| Formula | Space group | System | Functional | Remark | Result | lab value |
|---|---|---|---|---|---|---|
| YScSn | I4/mmm | - | PET-OMat-S (machine-learned potential) | - | elastic stiffness coefficient c44 35.05 GPa | - |
| LiCd | Fd-3m | on the lattice of LiAl | GGA-PBEsol | - | elastic stiffness coefficient c44 45.87 GPa; isotropic Poisson ratio (VRH) 0.369 | - |
| NbVC | P3m1 | - | PET-OMat-S (machine-learned potential) | - | elastic stiffness coefficient c44 55.69 GPa; isotropic Poisson ratio (VRH) 0.338; longitudinal sound velocity vl (polycrystalline) 6.711 km s⁻¹; polycrystalline transverse sound velocity 3.322 km s⁻¹; θD^el 476.8 K | - |
| TiNbAlC | P-6m2 | - | PET-MAD-S 1.6 (machine-learned potential) | - | elastic stiffness coefficient c44 138.7 GPa; isotropic Poisson ratio (VRH) 0.193; longitudinal sound velocity vl (polycrystalline) 7.732 km s⁻¹; polycrystalline transverse sound velocity 4.768 km s⁻¹; θD^el 648.0 K | - |
| hexagonal InN | - | - | GGA-PBEsol | doubtful | elastic stiffness coefficient c44 47.11 GPa; isotropic Poisson ratio (VRH) 0.326; theoretical Vickers hardness (Hv, empirical model) 8.048 GPa; longitudinal sound velocity vl (polycrystalline) 5.465 km s⁻¹; polycrystalline transverse sound velocity 2.779 km s⁻¹; θD^el 371.9 K | Vickers hardness = 11.2 GPa, Debye temperature = 660 K (298 K); InN (P63mc): C44 = 55 GPa (film, grazing-incidence inelastic x-ray scattering) |
| Co4Ni3Al7 | P3m1 | - | SevenNet-l3i5 (machine-learned potential) | - | elastic stiffness coefficient c44 46.01 GPa; isotropic Poisson ratio (VRH) 0.365; longitudinal sound velocity vl (polycrystalline) 5.985 km s⁻¹; polycrystalline transverse sound velocity 2.755 km s⁻¹; θD^el 393.6 K | - |
| ordered In0.5Ga0.5Sb | P3m1 | - | GGA-PBEsol | doubtful | elastic stiffness coefficient c44 19.57 GPa; isotropic Poisson ratio (VRH) 0.277; theoretical Vickers hardness (Hv, empirical model) 3.642 GPa; longitudinal sound velocity vl (polycrystalline) 3.725 km s⁻¹; polycrystalline transverse sound velocity 2.070 km s⁻¹; θD^el 217.2 K | - |
| TiMoN2 | P-3m1 | - | PET-OMat-S (machine-learned potential) | - | elastic stiffness coefficient c44 210.7 GPa | - |